Calculated properties

Hg5SeTe4 (I-4m2); DFT-r2SCAN; volume 34 Å³ per atom
CoPtPd2Si5 (P3m1); PET-OMat-S (machine-learned potential); volume 16 Å³ per atom
Sc6Bi2SbTe3 (C2/m), -3% biaxial strain in the (001) plane; DFT-PBEsol; volume 24 Å³ per atom
C26H17F2NO4 (P-1); SevenNet-0+D3(BJ) (machine-learned potential) (remark: doubtful: the cell isn't fully relaxed); volume 9 Å³ per atom [experiment: volume 10.11 Å³/atom (173 K, diffraction)]
Sr4Zr3O10 (I4/mmm), +1% uniaxial strain along [100]; DFT-PBEsol; volume 15 Å³ per atom
HfSeCl2 (R3m); DFT (LDA); volume 19 Å³ per atom
In4PAsSb2 (Aem2); DFT-r2SCAN; volume 31 Å³ per atom
Au5PbGe (P4/mmm); DFT-r2SCAN; volume 20 Å³ per atom